rev-vdW-DF2 run on VOH₃ [Aem2] finished: mean atomic volume = 11 Å³/atom
r2SCAN+D3(BJ) run on AsOFCl₂ [P2₁/c], under 1 GPa pressure finished: mean atomic volume = 21 Å³/atom
PET-MAD-S 1.6 (machine-learned potential) run on Y₃GaSe₂ [Immm], under 1.5 GPa pressure finished: mean atomic volume = 24 Å³/atom
DFT-PBEsol run on HfZr₃Mo₂Si₄ [Amm2], biaxial ε∥ = +1%, (001) plane finished: mean atomic volume = 17 Å³/atom
SOGGA run on Ga2Al6N6AsP [Cm] finished: mean atomic volume = 13 Å³/atom
DFT-PBEsol run on Sn₇S₅Se₂ [C2/m] finished: mean atomic volume = 24 Å³/atom
DFT-PBEsol run on Pt₂CoNiGe₂ [P4̄m2] finished: mean atomic volume = 13 Å³/atom
r2SCAN+rVV10 run on Pd6SbTe2 [I4mm], +1% biaxial strain in the (001) plane finished: mean atomic volume = 19 Å³/atom
SevenNet-l3i5 (machine-learned potential) run on Na2TlPS4 [I-42m] finished: mean atomic volume = 26 Å³/atom
DFT-r2SCAN run on BaAg₂Ge₂ [I4/mmm], ε_[100] = +0.8%, uniaxial finished: mean atomic volume = 23 Å³/atom; vs lab value: unstrained BaAg2Ge2 (I4/mmm): volume = 22.42 Å³/atom (diffraction)
DFT-PBEsol run on AgInSeTe [R3m], -1.2% biaxial strain in the (0001) plane finished: mean atomic volume = 30 Å³/atom
DFT-HSE06 run on Sb4Te3 [R-3m], -1.5% uniaxial strain along [11-20] finished: mean atomic volume = 32 Å³/atom
r2SCAN+rVV10 run on CsCl-type LaIn [Pm-3m] finished: mean atomic volume = 31 Å³/atom
r2SCAN+rVV10 run on NiSnSe₃ [C2/m] finished: mean atomic volume = 25 Å³/atom
DFT-PBEsol run on SrAg₂S₂ [I4/mmm] finished: mean atomic volume = 20 Å³/atom
DFT-PBEsol run on L12 NbAl₃ finished: mean atomic volume = 16 Å³/atom
HSE06+D3(BJ) run on C6HF5O [Cc] finished: mean atomic volume = 12 Å³/atom; vs lab value: volume = 12.02 Å³/atom (292 K, diffraction)
DFT-HSE06 run on Cs₂Hg₂Te₃ [C2/m] finished: mean atomic volume = 43 Å³/atom
DFT-r2SCAN run on WTi₂Al₃ [Amm2] finished: mean atomic volume = 16 Å³/atom
DFT-PBEsol run on Sb₄SiSe₈ [F4̄3m] finished: mean atomic volume = 28 Å³/atom
DFT-PBEsol run on Mg₃Cd₂Zn₃O₈ [Cm], under 6 GPa pressure finished: mean atomic volume = 12 Å³/atom
DFT-PBEsol run on Nb₄HgAlC₂ [P6̄m2] finished: mean atomic volume = 15 Å³/atom
DFT-r2SCAN run on Sr₄Zr₃SnO₁₂ [P4/mmm], under 2 GPa pressure finished: mean atomic volume = 14 Å³/atom
DFT-PBEsol run on Rh10SnGe5 [Pm], -3% biaxial strain in the (001) plane finished: mean atomic volume = 14 Å³/atom